* Cs₂PtCl₆ (cesium chloroplatinate) [Fm3̄m]: PBE cell length a 10.59 Å, density ρ 3.762 g cm⁻³, mean nearest-neighbour distance 2.665 Å, shortest Pt–neighbor distance in the first coordination shell 2.353 Å, longest Pt bond length in the first coordination shell 2.353 Å [lab value: a = 10.19 Å (powder), density 4.197 g/cm³]
* In5PAs2Sb2 [R3m]: PET-OMat-S (machine-learned potential) G_VRH 20.40 GPa, Young's modulus (Voigt–Reuss–Hill average) 52.87 GPa, elastic modulus C11 73.81 GPa, elastic modulus C12 28.62 GPa, elastic modulus C13 25.18 GPa, elastic modulus C33 83.16 GPa
* monoclinic hafnia [P2₁/c], (001) in-plane biaxial strain of +4.5%: PBEsol (remark: doubtful) E_strain 56.73 meV/atom
* K₂PdO₂ [Immm]: rSCAN cell volume per atom 17.1 A^3/atom
* MoSnTe₄ [P3m1]: rev-vdW-DF2 cell volume per atom 28.3 A^3/atom
* cubic CsHgCl₃ [Pm3̄m], uniaxially strained by +1.5% along [110], zero transverse strain: PBE lowest Γ-point phonon frequency excluding acoustic modes (imaginary reported as negative) 33.32 cm⁻¹
* Y₂NiSiS₆ [P4/mmm]: LDA (remark: doubtful: it includes the strain energy of another functional's geometry) formation energy -1.03 eV atom⁻¹
* CoPd [R3̄m], (101̄0) in-plane biaxial strain of +1.5%: PBEsol net spin moment 1.12 Bohr magnetons per atom [lab value: unstrained CoPd (alloy, Fm-3m): saturation moment per atom 1.165 μB (magnetic induction)]
* Al₂NP [P3m1], (112̄0) in-plane biaxial strain of +2%: PET-OMAD-S (machine-learned potential) (remark: without LO-TO splitting) highest optical phonon frequency at Γ 610 cm⁻¹
* Cu₂GaAlO₄ [P3̄m1], (0001) in-plane biaxial strain of +2%: PBE computed Eg 1.12 eV [lab value: unstrained CuAl0.5Ga0.5O2 (alloy, R-3m): band gap 2.84 eV (optical absorption)]
* Ba₂Mn₃As₂O₂ [I4̄m2], [110] axis strained uniaxially by -1%: PBEsol average lateral strain 0.272 %
* 2H-tin disulfide [P3̄m1], (0001) in-plane biaxial strain of +1%: GW (G₀W₀@PBE) computed Eg 1.97 eV [lab value: unstrained SnS2 (hexagonal, P-3m1): band gap 2.22 eV (300 K)]
* chalcopyrite lithium indium selenide: PBE computed Eg 1.58 eV [lab value: LiInSe2 (Pna21): band gap 2.83 eV (298 K)]
* KScHf₂O₆ [Amm2]: MACE-MPA-0 (machine-learned potential) K0 133 GPa
* Li₈HfO₆ [R3̄]: LDA computed Eg (direct) 5.414 eV
* CoPt₄Al₇ [P2/m], at 4 GPa: PBE N(E) within ~0.4 eV of EF 0.440 states/eV per atom
* NbTiSi₄ [C2/m], cell parameters taken from ZrTiSi₄: LAK computed Eg 0.00 eV
* Pt₂ZnSn [F4̄3m]: r2SCAN N(E) within ~0.2 eV of EF 0.456 states/eV per atom, average band velocity magnitude at EF 7.457 10⁵ m/s
* HfAu [Pm3̄m]: LDA N(E) within ~0.2 eV of EF 1.195 states/eV per atom, average band velocity magnitude at EF 4.009 10⁵ m/s
* CdSnP2 [R3m], -0.8% uniaxial strain along [1-100]: PBEsol cell length a 4.147 Å, unit-cell edge length c 20.23 Å, density ρ 4.815 g cm⁻³, mean nearest-neighbour distance 2.497 Å, shortest Cd–neighbor distance in the first coordination shell 2.483 Å, longest Cd bond length in the first coordination shell 2.625 Å [lab value: unstrained CdSnP2 (chalcopyrite, I-42d): density 4.86 g/cm³ (from lattice constants)]
* Cu4NH [P-43m]: PET-OMat-S (machine-learned potential) lowest Γ-point phonon frequency excluding acoustic modes (imaginary reported as negative) 55.84 cm⁻¹
* β-TaNO [P2₁/c], [001] axis strained uniaxially by -3.6%: CHGNet 0.3.0 (machine-learned potential) (remark: without LO-TO splitting) highest optical phonon frequency at Γ 725 cm⁻¹ [lab value: unstrained TaNO (P21/c): highest zone-centre phonon 835 cm⁻¹ (powder, Raman at ambient conditions)]
* ordered Sc₀.₅In₀.₅N [P4/mmm], [100] axis strained uniaxially by -1%: GW (G₀W₀@PBEsol) computed Eg (direct) 1.423 eV
* CuAu-ordered GaAlAs2 [P-4m2], +2% biaxial strain in the (001) plane: GFN1-xTB (tight binding) (remark: without LO-TO splitting) highest optical phonon frequency at Γ 315 cm⁻¹
* Mn₂ZrTiO₆ [R3]: LDA computed Eg (direct) 0.684 eV
* NbNiAl₂ [I4̄m2], (001) in-plane biaxial strain of -1.5%: MACE-MPA-0 (machine-learned potential) cell volume per atom 14.7 A^3/atom
* GaBC [P-6m2]: r2SCAN density ρ 4.719 g cm⁻³, mean nearest-neighbour distance 1.961 Å, cell length a 2.730 Å
* Li₄NH (lithium nitride hydride) [I4₁/a]: r2SCAN electron effective mass m* 0.51 m_e
* Mn6OsPtN2 [P4/mmm]: PBE (remark: doubtful) N(E) within ~0.2 eV of EF 0.660 states/eV per atom, spin polarisation of the electronic states near the Fermi level 8.21 %, largest local magnetic moment (spin contribution) 3.236 μB
* Li₂AuSn [F4̄3m], (111) in-plane biaxial strain of -1.2%: PBEsol N(E) within ~0.2 eV of EF 0.246 states/eV per atom, average band velocity magnitude at EF 10.63 10⁵ m/s, E_strain 2.570 meV/atom, mean in-plane stress (negative in compression) -1.854 GPa
* Hf₄Ta₃ [Imm2], at 3 GPa: LDA longest Hf bond length in the first coordination shell 3.107 Å, (V − V0)/V0 -1.956 %
* FeSi-type RuGe: PBE computed Eg 0.15 eV [lab value: band gap 0.15 eV (B20 cubic, ceramic, electrical resistivity)]